| Formula | Symmetry | experiment | Functional | Volume [Å³ per atom] |
|---|---|---|---|---|
| Br₃CaClSr | No. 160 | - | MACE-MPA-0 (machine-learned potential) | 31.2 |
| Cu₂Y | No. 74 | volume 18.07 Å³/atom (diffraction) | MACE-MPA-0 (machine-learned potential) | 18.2 |